Simulation summary

When Ga2InSb2 (P-3m1) is calculated with DFT (LDA), the average volume per atom is 25.6 A^3/atom.

We ran DFT (LDA) on cubic Laves phase YbCo2 (remark: doubtful) and found that its average volume per atom is 12.9 A^3/atom. Measurements on it find a volume of 15.04 Å³/atom (diffraction).

When MnCo (Pmma) ((001) plane strained biaxially by +1%) is calculated with DFT-PBEsol, the average volume per atom is 10.1 A^3/atom.

We ran DFT (LDA) on GaAlTe3 (Cmc21) and found that its average volume per atom is 27.7 A^3/atom.

When ordered Ta0.125Nb0.875 (P4/mmm) is calculated with DFT-HSE06, the average volume per atom is 17.9 A^3/atom.

We ran r²SCAN0 on ordered PbSnSeTe0.5S0.5 (Cm) ([010] axis strained uniaxially by -0.8%) and found that its average volume per atom is 29.5 A^3/atom.

When Sr2Ca2SbBiO (I4mm) ([001] axis strained uniaxially by +1%) is calculated with DFT-r2SCAN, the average volume per atom is 28.4 A^3/atom.

When ScTiNi2 (P4/mmm) is calculated with PET-OMat-S (machine-learned potential), the average volume per atom is 14.8 A^3/atom.

We ran PET-OMAD-S (machine-learned potential) on ordered In0.75Ga0.25Sb (P-4m2) and found that its average volume per atom is 33.0 A^3/atom.

We ran DFT-PBEsol on BaCd2CuO4 (Amm2) and found that its average volume per atom is 16.7 A^3/atom.

We ran OFR2 on L12 TiPd3 (Pm-3m) (+1.5% uniaxial strain along [111]) and found that its average volume per atom is 14.6 A^3/atom. When unstrained TiPd3 (Pm-3m) is measured, the volume is 13.94 Å³/atom (diffraction).

When ordered Ga0.5Al0.5As0.25P0.75 (P3m1) is calculated with PET-OMat-S (machine-learned potential), the average volume per atom is 21.6 A^3/atom.

We ran r²SCAN+D3(BJ) on ZnIn2SnN4 (I-4) and found that its average volume per atom is 14.4 A^3/atom.

When HfNb2Mo (Cmmm) is calculated with DFT-PBEsol, the average volume per atom is 17.8 A^3/atom.

We ran PET-OMat-S (machine-learned potential) on Mo5Pt (Cmmm) and found that its average volume per atom is 15.8 A^3/atom.

When K5H4F (R-3m) is calculated with DFT-r2SCAN, the average volume per atom is 21.6 A^3/atom.